Simulation summary

crystal  space group  system  functional  remark  result  expt.
(010) AlIn₂PAs₂ surface  Cm  6.3 Å thick film  r²SCAN  -  calculated E_g^dir 1.220 eV  -
AgP2  P21/c  (001) surface, 10.7 Å film  GGA-PBE  doubtful: it includes the strain energy of another functional's geometry  γ_surf 1.0 J/m²  -
TaNbCN  R3m  neutral N vacancy, 28-atom cell, from the pure elements  r²SCAN  -  energy of formation 1.7 eV  -
GaIn₃N₃As  P3m1  neutral gallium vacancy (V(Ga)), cell size N_atoms = 32  r²SCAN  doubtful  net spin magnetic moment per cell 0.093 μ_B; maximum local spin moment 0.012 μ_B  -
TlInP2  R3m  (11-20) surface, 4.3 Å film  SevenNet-l3i5 (machine-learned potential)  -  γ_surf 0.4 J/m²  -
PbSnS2  R-3m  (10-10) surface, 4.8 Å film  HSE06@PBE  -  E_vac − E_VBM 5.2 eV  -
GaInTe₂  Pm  atomically thin sheet, 2L  HSE  -  calculated E_g^dir 1.511 eV  -
Zn₂SeTe  P-4m2  phosphorus on the tellurium site (P(Te)), 1/8 substitution  GGA-PBEsol  -  unit-cell parameter a 4.112 Å; cell parameter along the c axis 5.796 Å; mean dopant-site bond length (CN = 4) 2.296 Å; ΔV/V (per-atom volumes) -2.483 %  -
CuSrBaO₃  C2/m  -  MACE-MPA-0 (machine-learned potential)  without LO-TO splitting  top zone-centre optical mode 481 cm⁻¹  -
(100) SiHfO₄ surface  P4/nbm  5.0 Å thick film  r²SCAN  doubtful: it includes the strain energy of another functional's geometry  γ_surf 0.8 J/m²  -
zinc-blende CdSe  F-43m  -  GGA-PBEsol  -  atomic volume 28 Å³/atom  CdSe (P63mc): volume 28.05 Å³/atom (diffraction)
Al₂TeSe  P6₃mc  -  HSEsol  -  calculated largest energy gap near the Fermi level 1.535 eV; calculated energy separation between the highest filled and lowest empty states 1.535 eV  -
LiMg2Pt  Fm-3m  (110) surface, 6.8 Å film  r²SCAN  -  near-Fermi-level density of states (DOS, window half-width ≈ 0.2 eV) 0.422 states/eV per atom  -
(110) CsCl-type GaIr surface  Pm-3m  10.8 Å thick film  DFT-LDA  -  workfunction 5.3 eV  -
ZnCdMgO₃  P3m1  -  GGA-PBE  -  unit-cell parameter a 3.141 Å; cell parameter along the c axis 7.807 Å  -
alpha-HgI2  P42/nmc  -  r²SCAN+D3(BJ)  -  hole effective mass (harmonic mean over directions) 0.504 mₑ  HgI2 (phase not stated): hole mass 1.03 m_e (single crystal, in the basal plane, 1.2 K, cyclotron resonance)
Al₃Ga₃P₂As₄  Cm  -  GGA-PBE  -  Hill shear modulus 42.97 GPa; polycrystalline Young's modulus (Hill) 106.8 GPa; Poisson's ratio ν_H in the Hill approximation 0.242; H_V (empirical estimate) 6.489 GPa  -
Cu₂Ti₄O  F-43m  -  GGA-PBEsol  -  unit-cell parameter a 11.32 Å  -
AlInScN₃  P3m1  -  GGA-PBEsol  -  min. optical phonon freq. at Γ (imag. as negative) 131.1 cm⁻¹; mean electronic dielectric constant ε_∞ 8.187; mean long-wavelength refractive index 2.861; n_e − n_o -0.011  -
NiCoSi₄  P4/nmm  -  MACE-MPA-0 (machine-learned potential)  -  E_f -0.4 eV atom⁻¹  -
VNb₂Ta₃N₆  P3  -  MACE-MPA-0 (machine-learned potential)  -  E_f -1.0 eV atom⁻¹  -
TiPN3  Amm2  C substituting for N (next to 1 P), 1 in 18  r²SCAN  doubtful: it includes the strain energy of another functional's geometry  substitution energy E_sub 3.6 eV  -
B2AlN3  I-4m2  (100) surface, 8.2 Å film  GGA-PBE  -  calculated E_g 1.5 eV  -
InScO₃  R3c  -  GGA-PBE  -  C33 221.1 GPa; C44 67.48 GPa; Poisson's ratio ν_H in the Hill approximation 0.315; v_L (polycrystal) 6.797 km s⁻¹; transverse sound velocity v_t of the polycrystalline aggregate 3.531 km s⁻¹; elastic-constant Debye temperature T_D 505.2 K  -
hexagonal close-packed iridium  -  neutral vacancy (V(Ir)), cell size N_atoms = 36  MS2  -  near-Fermi-level density of states (DOS, window half-width ≈ 0.4 eV) 1.129 states/eV per atom  -
(11-20) WC-type tantalum carbide surface  -  9.2 Å thick film  GGA-PBE  -  average distance from each atom to its closest neighbor 2.176 Å; slab thickness d between the centres of the outermost atoms 7.384 Å; shortest interatomic distance 2.045 Å  -
Li₂ClBr  R-3m  neutral antisite bromine on the chlorine sublattice (Br(Cl)), cell size N_atoms = 28  HSE06+D3(BJ)  -  calculated largest energy gap near the Fermi level 6.337 eV; calculated energy separation between the highest filled and lowest empty states 6.337 eV  -
InAl₃N₄  P-43m  -  PET-OMat-S (machine-learned potential)  -  Hill shear modulus 101.3 GPa; polycrystalline Young's modulus (Hill) 254.2 GPa; E_mix (ref. InN and AlN, both F-43m) 58.62 meV/atom; Poisson's ratio ν_H in the Hill approximation 0.254; H_V (empirical estimate) 15.30 GPa; v_L (polycrystal) 8.350 km s⁻¹  -
CuAl  R-3m  neutral aluminum vacancy (V(Al)), cell size N_atoms = 32  GGA-PBE  -  average nearest-neighbor outward relaxation at the defect site -0.017 Å; maximum displacement of a host atom from its unrelaxed position 0.057 Å  -
(11-20) ZrTi₂CN₂ surface  P3m1  7.7 Å thick film  GGA-PBEsol  -  γ_surf 3.0 J/m²  -
NbSbO₅  Cc  neutral niobium vacancy (V(Nb)), cell size N_atoms = 28  LAK  -  net spin magnetic moment per cell 5 μ_B; maximum local spin moment 1.339 μ_B  -
WMoS₄  P-6m2  ε_biaxial = -0.5%, strain plane (0001)  PBE+D3(BJ)  -  unit-cell parameter a 3.136 Å; cell parameter along the c axis 12.14 Å  -